compound; space group; case; theory; remark; theoretical band gap [eV]; experiment
α-lithium metagallate; -; -; QSGW; -; 8.16; LiGaO2 (Pna21): band gap = 5.6 eV (powder, optical band gap)
indium titanate (In2TiO5); Pnma, No. 62; -; r²SCAN; -; 2.75; -
PrPd2Si2; I4/mmm, No. 139; -; r²SCAN; 4f levels left out; 0.00; -
CaMnRuGe2; I-4m2, No. 119; -; r²SCAN; -; 0.00; -
Sc2ZrO5; Pnma, No. 62; -; HSE06; -; 4.59; -
CsCuS4; P2_12_12_1, No. 19; -; DD-RSH-CAM with spin-orbit coupling; -; 3.74; -
bismuth diselenide (BiSe2); R-3m, No. 166; -; r2SCAN+D4; -; 0.00; -
Ca3SnV4(PO4)8; Cm, No. 8; -; HSE06; -; 2.47; -
Ag2Ga2TeSe3; C2, No. 5; -; DD-RSH-CAM with spin-orbit coupling; -; 1.63; -
rocksalt barium monoselenide; -; start: r²SCAN; GW (G₀W₀@r2SCAN); -; 3.58; band gap = 3.58 eV
Be5Te3Se2; C2, No. 5; -; r2SCAN+rVV10; -; 2.46; -
Rb3BAs2; C2/c, No. 15; -; HSE06; -; 2.02; -
lutetium orthoaluminate perovskite; -; -; DD-RSH-CAM with spin-orbit coupling; -; 9.10; -
Sr7Hg8CdS16; P-1, No. 2; -; HSEsol; -; 2.90; -
DyBiSe3; R3m, No. 160; -; an optimally tuned hybrid; 4f levels left out; 1.54; -
Be2SnGeP4; I-4, No. 82; -; HSE06; -; 1.61; -